Simulation summary

Formula, Symmetry, System, Theory, Remark, Result, experimental value
trigonal S3Se3Sn4Te2, P3m1, -, r2SCAN+D3(BJ), -, ΔEf -0.39 eV atom⁻¹, -
monoclinic AuNaS3, C2/c, -, HSE, -, crystal density 3.985 g/cm^3; ⟨dNN⟩ 2.287 Å; lattice constant a 6.594 Å; lattice parameter b 11.17 Å; unit cell dimension c 7.158 Å; conventional unit cell angle β 92.16 deg, -
tetragonal ordered Al0.25In0.75Te, I422, -, r²SCAN, -, cell volume per atom 32.1 Å³/atom, -
orthorhombic C5V2W3, Amm2, -, MACE-MPA-0 (machine-learned potential), without LO-TO splitting, highest-frequency Γ mode without LO–TO splitting 620 cm⁻¹, -
tetragonal Cd2La3, I4/mmm, -, HSE, -, bulk modulus B0 36 GPa, -
GeSiO4, I41md, "+2% uniaxial strain along [110], other dimensions held", rigid-ion Morse (force field), -, E(ε) − E(0) 4.643 meV atom⁻¹; longitudinal stress in uniaxial tension (+) or compression (−) 8.143 GPa, -
trigonal Ga2LaPt2Sc, P-3m1, -, GGA-PBEsol, -, min. optical phonon freq. at Γ (imag. as negative) 70.84 cm⁻¹; basal-plane ρe-ph at room temperature 36.66 μΩ cm; phonon resistivity ρph parallel to c at room temperature 35.37 μΩ cm; dimensionless electron–phonon coupling λel-ph 0.496; average distance an electron travels between collisions at room temperature 4.763 nm, -
hexagonal NiSbTa, P63/mmc, -, PET-OMat-S (machine-learned potential), -, min. optical phonon freq. at Γ (imag. as negative) -60.66 cm⁻¹, -
tetragonal Mo2VW3, P4/mmm, -, r²SCAN, -, min. optical phonon freq. at Γ (imag. as negative) 93.07 cm⁻¹, -
NbMoAg2Al4, P-4m2, -, MS-PBEl, -, electronic DOS in a window of about ±0.2 eV centered on the Fermi energy 0.583 states/eV per atom, -
Ga4In2PSb5, P3m1, +1.2% biaxial strain in the (11-20) plane, GGA-PBEsol, without LO-TO splitting, highest-frequency Γ mode without LO–TO splitting 325 cm⁻¹, -
rhombohedral ordered PbS0.5Te0.5, R-3m, P = 2 GPa, LDA, -, min. optical phonon freq. at Γ (imag. as negative) 49.23 cm⁻¹, -
monoclinic AlAsGa2P2, Cm, -, PET-OMAD-S (machine-learned potential), -, bulk modulus B0 74 GPa, -
wurtzite indium antimonide, -, -, r²SCAN, -, lattice constant a 4.623 Å; unit cell dimension c 7.610 Å; crystal density 5.578 g/cm^3; ⟨dNN⟩ 2.836 Å; shortest Sb–X distance (X in the first shell) 2.836 Å; longest Sb–X distance (X = first-shell neighbor) 2.846 Å, "InSb (P63mc): a = 4.571, c = 7.522 Å (nanostructure, X-ray diffraction); InSb (zincblende, F-43m): density = 5.7751 g/cm³ (300 K)"
cubic OY4, Pm-3m, -, LDA, -, ΔEf -1.28 eV atom⁻¹, -
rhombohedral La2MnSn, R3m, -, HSE, not the ground state, computed energy gap 0.00 eV, -